Simulation summary

## tungsten tetraboride (space group P6_3/mmc, #194)
r²SCAN, Reuss's bound at 300 K results
bulk modulus: 285 GPa
expt.: WB4 (hexagonal hP10, P63/mmc): bulk modulus 262.5 GPa (single crystal, 295 K, single-crystal X-ray diffraction under pressure to 54 GPa)

## Ti3O5(OH)2 (space group C2/m)
rVV10 results
volume: 11.8 Å³ per atom
expt.: volume 11.31 Å³/atom (300 K, diffraction)

## RbPb2Br5 (space group I4/mcm, #140)
rev-vdW-DF2 results
energy of formation: -1.18 eV per atom

## MnGa4 (space group Im-3m)
optB86b-vdW results
spin moment of Mn: 1.15 μB
expt.: ordered moment 0.8 μB (cubic PtHg4 type, for Mn, 1.5 K, neutron powder diffraction)

## Tl2Hg3S4 (space group C2/c, #15), based on the r²SCAN-rVV10 crystal structure
HISS results
calculated band gap: 2.60 eV
expt.: optical gap 2.05 eV (at an unstated temperature)

## lanthanum orthovanadate (space group P2_1/c, #14)
r²SCAN+rVV10 results
highest phonon at Γ with LO-TO splitting: 949 cm⁻¹

## K3B6O10Cl (space group R3m)
RPBE results
lattice constant a: 10.272 Å
lattice constant c: 9.284 Å
expt.: a = 10.062, c = 8.836 Å (X-ray diffraction)

## neodymium ferrite (space group Pnma, #62)
PBE0 results
remark: 4f levels left out
calculated band gap: 4.38 eV
expt.: optical gap 2.06 eV (orthorhombic)